Calculated properties

At the r2SCAN meta-GGA level, MnAl3 [P42/mnm] shows a bulk modulus K of 93 GPa.

At the r2SCAN+rVV10 level, rutile MgF₂ shows a volume of 11 Å^3/atom. Experiment gives it a volume of 10.73 Å³/atom (diffraction).

According to r2SCAN+rVV10, Rh5As4P [P4/mmm] has an enthalpy of formation of -0.3 eV atom⁻¹.

At the optB86b-vdW level, the bismuth chloride BiCl [P3̄m1, no. 164] shows a crystal density of 5.05 g cm⁻³, an E_compound − E_competing phases of 286 meV per atom and a DOS(EF) of 0.01 per eV per atom.

According to r2SCAN+rVV10, MoTcBr7 [P1] has a magnetic moment per atom of 0.0 μB per atom.

At the r2SCAN+DMFT at 600 K with a fixed double counting, paramagnetic level, inverse Heusler Mn₂NiSn (double counting: fixed, kelvin: 600) shows a band gap of the paramagnetic state from DMFT of 0.0 eV, a max. long-lived local moment mz (DMFT, PM phase) of 3.47 Bohr magnetons and a largest unscreened (instantaneous) local moment along one axis within DMFT of 3.63 Bohr magnetons.

At the B3LYP level, the iridium tungsten oxide Ir₂WO₆ [Pbcn, no. 60] shows an enthalpy of formation of -1.4 eV atom⁻¹.

At the r2SCAN+U+rVV10 level, CsFe₁₂Si₁₆O₄₈ [P1, no. 1] shows an enthalpy of formation of -2.5 eV atom⁻¹.